First-principles data

We ran TASK on tetragonal Ta2CrIr (space group P4/mmm, no. 123) (at 16 GPa) and found that its calculated electronic band gap is 0.00 eV.
When rhombohedral In2Sb2S3Se3 (space group R3m, no. 160) is calculated with HSE06+D3(BJ), the calculated electronic band gap is 1.23 eV.
We ran PET-MAD-S 1.6 (machine-learned potential) on rhombohedral Ba2AgCu2 (space group R-3m, no. 166) and found that its frequency of the lowest Γ-point optical mode (negative values denote imaginary frequencies) is 31.61 cm-1.
When SrSe (Fm-3m) is measured, the volume is 30.23 Å³/atom (diffraction). When rock-salt strontium selenide is calculated with r²SCAN, the atomic volume is 30.9 Å³ per atom.
Experimentally, CuInSe2 (I-42d) has a volume of 24.29 Å³/atom (diffraction). We ran PET-OMAD-S (machine-learned potential) on trigonal copper indium diselenide (space group P3m1, no. 156) and found that its atomic volume is 24.0 Å³ per atom.
When trigonal RbK2I3 (space group P-3m1, no. 164) is calculated with r²SCAN, the formation energy from the elements is -1.83 eV atom⁻¹.
When cubic TaNbMoPd (space group F-43m, no. 216) is calculated with mBEEF, the atomic volume is 16.2 Å³ per atom.
We ran PBEsol+U on rhombohedral Ba2AuO2Br (space group R-3m, no. 166) and found that its atomic volume is 26.0 Å³ per atom.
When triclinic CsSnGaF6 (space group P1, no. 1) (-2.4% uniaxial strain along [001]) is calculated with r²SCAN (remark: doubtful; without LO-TO splitting), the maximum zone-center phonon frequency (no LO-TO splitting) is 571 cm-1.
When tetragonal Nb3FeRh2 (space group P4/mmm, no. 123) is calculated with PBEsol+SOC, the near-Fermi-level density of states (DOS, window half-width ≈ 0.2 eV) is 1.022 states/eV per atom, the maximum site-projected spin moment is 0.394 μ_B and the highest atom-resolved orbital moment m_L in absolute value is 0.019 μ_B.
We ran HISS+SOC on monoclinic Pb5Se3Te2 (space group C2/m, no. 12) and found that its calculated electronic band gap is 0.28 eV.
We ran r²SCAN on monoclinic Rh3Cu6InSn2 (space group C2/m, no. 12) and found that its formation energy from the elements is -0.17 eV atom⁻¹.
When tetragonal MgBe2ZnS4 (space group P-42m, no. 111) is calculated with mBEEF, the electron band mass is 0.61 m₀.
When tetragonal PbMg4SeTe4 (space group I4/mmm, no. 139) (at 6 GPa) is calculated with r²SCAN (remark: doubtful: two programs disagree under PBEsol), the ⟨ε_∞⟩ is 10.09 and the n_avg (long-wavelength limit, mean over directions) is 3.177.
When rhombohedral CaZnSbH (space group R-3m, no. 166) is calculated with LDA, the electron band mass is 0.54 m₀.
When trigonal NaRhS2 (space group P-3m1, no. 164) is calculated with r2SCAN+D3(BJ)-ATM, the ε_s is 11.8.